Simulation summary

rhombohedral NbZr6 (R-3); MACE-MPA-0 (machine-learned potential) (remark: without LO-TO splitting); highest phonon wavenumber at q = 0 (without LO–TO splitting): 132 cm⁻¹
beta-Sn (I41/amd), +1% uniaxial strain along [100]; r2SCAN (remark: without LO-TO splitting); highest phonon wavenumber at q = 0 (without LO–TO splitting): 125 cm⁻¹; vs measured: unstrained Sn (beta-Sn, body-centred tetragonal, I41/amd): highest zone-centre phonon = 125.1 cm⁻¹ (300 K, Raman scattering)